Ge1 O2 (C2/c, No. 15) by PBEsol -> frequency of the lowest Γ-point optical mode (negative values denote imaginary frequencies) -33.66 cm^-1, average ε<sub>∞</sub> 2.840, static refractive index n(0) averaged over directions 1.685; vs lab value: Ge1 O2 (P42/mnm): electronic permittivity = 4.1 (in the basal plane); Ge1 O2 (amorphous): refractive index = 1.603 (at 656 nm)
Al2 Ba1 O6 Pb1 (R32, No. 155) by SevenNet-l3i5+D3(BJ) (machine-learned potential) -> frequency of the lowest Γ-point optical mode (negative values denote imaginary frequencies) -145.6 cm^-1
B2 RbCl, under biaxial strain of +1% in the (110) plane, other dimensions fixed by PBEsol -> frequency of the lowest Γ-point optical mode (negative values denote imaginary frequencies) 91.75 cm^-1, average ε<sub>∞</sub> 2.723; vs lab value: unstrained RbCl (rock-salt, Fm-3m): electronic permittivity = 2.19 (square of optical refractive index)
Al1 O4 Ta1 (Cmmm, No. 65) by r2SCAN -> frequency of the lowest Γ-point optical mode (negative values denote imaginary frequencies) 109.3 cm^-1